* C<sub>5</sub>MoV<sub>4</sub> (R-3m, no. 166), at 8 GPa: r2SCAN V/N 9.0 Å³/atom
* FeO<sub>2</sub>Sr (P4/mmm, no. 123), +2.4% biaxial strain in the (001) plane: r2SCAN N(E) within ~0.2 eV of E<sub>F</sub> 0.268 states/eV per atom, mean Fermi speed 3.495 10⁵ m/s, spin polarization ratio near the Fermi energy -61.04 %, largest local magnetic moment (spin contribution) 3.363 μB [experimental value: unstrained FeO2Sr (P4/mmm): ordered moment = 3.6 μB (for Fe, 10 K, neutron powder diffraction)]
* CuPb<sub>4</sub>S<sub>4</sub>Se<sub>4</sub> (R3m, no. 160): RPBE formation enthalpy -0.07 eV atom⁻¹
* wurtzite zinc monoxide (P6<sub>3</sub>mc, no. 186), +1% uniaxial strain along [0001]: PBE V/N 12.5 Å³/atom [experimental value: unstrained ZnO (P63mc): volume = 11.90 Å³/atom (293 K, diffraction)]